First-principles data

DFT (PBE) gives TaMoGeSi3 [Amm2] (+1.5% biaxial strain in the (001) plane) a density of states within about 0.2 eV of the Fermi level of 0.264 states/eV per atom.
DFT (PBE) gives a 2D form of Nb2S3Se (biaxially strained in plane by +4.8%) a density of states within about 0.2 eV of the Fermi level of 0.874 states/eV per atom, an energy relative to the unstrained cell of 58.52 meV/atom and a mean in-plane stress, positive in tension of 5.349 N/m.
DFT (PBE) gives SnReSe4 [P-6m2] (-0.8% biaxial strain in the (0001) plane) a density of states within about 0.2 eV of the Fermi level of 0.588 states/eV per atom.
rVV10 gives trigonal Co2Au3In3 [P3m1] (uniaxial strain ∥ [0001]: -1.5%) a density of states within about 0.2 eV of the Fermi level of 0.622 states/eV per atom, a spin polarisation near the Fermi level of -31.27 %, a largest spin moment on one atom of 1.788 μB and a uniaxial stress, positive in tension of -0.441 GPa.
DFT (LDA) predicts that tetragonal In3PSb2 [I4/mmm] has a density of states within about 0.2 eV of the Fermi level of 0.621 states/eV per atom.
AM05 gives rock-salt ZrN a density of states within about 0.2 eV of the Fermi level of 0.320 states/eV per atom, a mean Fermi velocity of 10.58 10⁵ m/s, a shear modulus (Hill average) of 163.4 GPa, a Young's modulus (Hill average) of 408.1 GPa, an elastic constant C11 of 590.7 GPa and an elastic constant C12 of 110.2 GPa. In the lab, it shows a shear modulus of 160 GPa, a Young's modulus of 510 GPa (fcc), a C11 of 471 GPa (295 K, neutron scattering) and a C12 of 88 GPa (295 K, neutron scattering).
DFT (LDA) gives fcc Cu (uniaxial strain ∥ [110]: +0.8%) a density of states within about 0.2 eV of the Fermi level of 0.299 states/eV per atom and a mean Fermi velocity of 10.86 10⁵ m/s.
AM05 predicts that RhCuAl2 [Fm-3m] (+2.25% shear strain between [001] and [110]) has a density of states within about 0.2 eV of the Fermi level of 0.351 states/eV per atom, a mean Fermi velocity of 8.467 10⁵ m/s, an energy relative to the unstrained cell of 2.128 meV/atom and a shear stress of 2.422 GPa.